DFT results

PET-OMat-S (machine-learned potential) predicts that zirconium(IV) sulfide (P2_1/c, monoclinic) has a mean atomic volume of 21.0 Å^3/atom. AM05 predicts that Au2BiSn (P-6m2) has an average DOS within approximately ±0.4 eV of the Fermi level of 0.409 states/eV per atom. MACE-MPA-0 (machine-learned potential) predicts that Na4RuIrO6 (sodium ruthenium iridium oxide) (C2, monoclinic) has a mean atomic volume of 11.8 Å^3/atom. PBEsol gives GaInO3 (gallium indium oxide) (R-3, rhombohedral) an a-axis lattice constant of 5.236 Å, a length of lattice vector c of 14.11 Å, a density of 6.917 g/cc, an average nearest-neighbor distance ⟨d_NN⟩ of 1.987 Å and a shortest interatomic distance d_min of 1.957 Å. PBEsol predicts that Ru substituting for Co in CoAl (R-3m) (1 in 16) has an average DOS within approximately ±0.4 eV of the Fermi level of 0.933 states/eV per atom, a spin polarization near the Fermi level of -21.84 % and a largest local spin magnetic moment μ_spin of 0.637 μB. PET-MAD-S 1.6 (machine-learned potential) predicts that W2MoSi6 (Fmmm) (remark: without LO-TO splitting) has a highest-frequency Γ mode without LO–TO splitting of 442 cm⁻¹. LDA predicts that the (100) face of ordered Ge0.5Si0.5O2 (Pmn2_1, orthorhombic) (8.3 Å thick film) has a conduction band minimum below the vacuum level of 5.81 eV. r²SCAN predicts that the point defect O_N in a sheet of boron nitride (1 out of 16) (remark: doubtful) has a WF of 1.04 eV. As measured, GaAs (F-43m) has a surface energy of 0.87 J/m² ((110) face, fracture energy, fracture experiments). PBEsol predicts that the (11-20) surface of wurtzite GaAs (P63mc) (10.0 Å film) has a surface energy per unit area of 0.60 J/m2. PET-OMAD-S (machine-learned potential) gives Sn4As3P (Pm-3m) a S-wave velocity of the polycrystalline material of 2.229 km s⁻¹ and an elastic Debye temperature θ_D of 261.9 K. SevenNet-l3i5 (machine-learned potential) gives the (001) surface of rutile SnO2 (P42/mnm) (9.7 Å film) a surface energy per unit area of 1.73 J/m2. HSE06 predicts that AlIn2Ga3P6 (aluminum indium gallium phosphide) (Cm, monoclinic) has a theoretical bandgap energy of 1.23 eV. PBEsol predicts that SrMgSe2 (strontium magnesium selenide) (P4/mmm, tetragonal) has a lowest optical phonon frequency at Γ (imaginary shown as negative) of -48.14 cm⁻¹. In experiments on LaAlO3 (Pm-3m), the volume is 11.11 Å³/atom (diffraction). LAK gives LaAlO3 (Imma) a mean atomic volume of 11.1 Å^3/atom. PBEsol predicts that LiAg3O2 (lithium silver oxide) (Ibam, orthorhombic) has a theoretical widest gap in the density of states around E_F of 0.715 eV and a theoretical E_gap (HOMO-LUMO) of 0.715 eV. MACE-MPA-0 (machine-learned potential) gives Cd5S2Se4Zn (R3, rhombohedral) a bulk elastic modulus of 45 GPa. PBE+D3(BJ) predicts that a sheet of InGaSSe (P-3m1) (1 layer) has a conduction band minimum below the vacuum level of 4.50 eV. As measured, NiSi (Pnma) has a work function of 4.82 eV. PBE predicts that the (001) face of B31 nickel monosilicide (11.0 Å thick film) has a WF of 4.45 eV. PBE gives the (010) face of AgTlTe (silver thallium telluride) (Pnma, orthorhombic) (7.4 Å thick film) an ionization potential of 4.66 eV. PBEsol predicts that TaVNb2O10 (tantalum vanadium niobium oxide) (Pm, monoclinic) has a density of 4.193 g/cc, an average nearest-neighbor distance ⟨d_NN⟩ of 1.802 Å, an a-axis lattice constant of 5.526 Å, a lattice constant b of 3.474 Å, a length of lattice vector c of 11.92 Å and a conventional unit cell angle β of 90.93 deg. TPSS gives the point defect V_I^{0} in lithium iodate (P3, trigonal) (vs. pure elements, 30 atoms/cell) (remark: doubtful: it includes the strain energy of another functional's geometry) a formation energy E_f of 5.85 eV. PET-MAD-S 1.6+D3(BJ) (machine-learned potential) gives a two-dimensional crystal of ordered GaTe0.5Se0.5 (R3m, rhombohedral) (thickness of 2 layers) a cleavage energy E_cl of 0.29 J/m2. PBEsol predicts that HgS2SeTe2Zn4 (R3m, rhombohedral) (remark: doubtful: the cell and its end members may not have kept one structure) has an energy of mixing ΔE_mix (reference states: HgZn4Se3Te2 and HgZn4S3Te2, both in space group R3m) of 4.094 meV atom⁻¹. PBE0 predicts that the (100) surface of ScPO4 (I-4) (14.3 Å film) has a theoretical direct band gap of 5.130 eV.